First-principles data

Compound  Symmetry  System  Method  Remark  Result  measured
mcbirneyite (Cu3V2O8)  -  (210) face  r2SCAN+U+rVV10  -  specific surface energy 0.86 J/m^2  -
BaDy2NiO5  Immm, No. 71  -  r2SCAN+U  4f levels left out  computed min. direct gap 3.13 eV  -
MgZn2O3  Cmc21, No. 36  -  r²SCAN  -  atomic volume 11.8 Å3/atom  -
Al2CS  R-3m, No. 166  -  r²SCAN  -  optical dielectric constant calculated with r2SCAN 5.13  -
Pd2PtBi  Pmma  -  MS2  -  mass per unit volume 15.07 g/cm^3; density of states at the Fermi level 0.42 per eV per atom  -
Zr4CuO2(130)  Cmcm, No. 63  -  r²SCAN  -  H adsorption energy (r2SCAN) -1.36 eV  -
BiCuTe2  P3m1, No. 156  -  the study of doping limits (r2SCAN+rVV10, against HSE06's band edges)  -  Fermi-level limit for hole doping, measured upward from the top of the valence band -0.16 eV; n-type pinning energy below the CBM 0.85 eV; max(n-type doping limit below CBM, p-type doping limit above VBM) 0.85 eV  -
ZrTi2(21-30)  P6/mmm, No. 191  -  LDA  -  workfunction 4.15 eV  -
GeSi2Se6  Fdd2  -  r2SCAN+rVV10  -  modulus of rigidity 14 GPa; tensile modulus 34 GPa  -
CrAl7  Fm-3m, No. 225  spin-paired calculation  r²SCAN  -  atomic volume 15.0 Å3/atom  -
Tb5Pd2Bi(001)  I4/mcm, No. 140  -  RPBE  -  adsorption energy of atomic hydrogen at the GGA-RPBE level -0.71 eV  -
Ca16Sn15AsO48  P-1  -  r2SCANh  the magnetic order is undecided  net magnetization 0.01 μB/atom  -
L12 Pt3Cu  -  -  r²SCAN  -  computed energy gap 0.00 eV  -
Ba15TmHf16O48  Cm, No. 8  -  r2SCAN0  4f moments left out  net magnetization 0.00 μB/atom  -
CdSnAsP  I212121, No. 24  -  r²SCAN  -  ΔHf -0.19 eV atom⁻¹  -
CaCTeO5  Pbca, No. 61  -  r²SCAN  -  atomic volume 12.8 Å3/atom  volume 12.92 Å³/atom (diffraction)
AlGePo  R-3m, No. 166  -  HSE06  -  computed energy gap 0.61 eV  -
Ho2SnI2  R-3m, No. 166  -  r2SCAN+rVV10  -  ΔHf -1.29 eV atom⁻¹  -
YCu3S3  R-3  neutral Cu vacancy  r²SCAN  -  change in total supercell magnetisation on introducing a vacancy 0.00 μ_B  -
rock-salt TaC  Fm-3m, No. 225  -  r2SCAN+rVV10  -  ΔHf -0.72 eV atom⁻¹  formation enthalpy -146.4 kJ/mol (single crystal, 298 K)
Sr2Ge2Se5  P21/c, No. 14  -  HSE06  -  computed min. direct gap 2.16 eV  -
Pt6Cu5As  Immm, No. 71  -  r²SCAN  -  modulus of rigidity 60 GPa; tensile modulus 165 GPa  -
Fe3AlC(10-11)  R-3m, No. 166  -  r²SCAN  on the FeAl side of (10−11), N next to Al and Fe, H to Fe  DFT-r2SCAN energy of side-by-side NH3 dissociation products -1.30 eV  -
KCdGeAs2  P-1, No. 2  -  TASK  -  computed energy gap 1.62 eV  -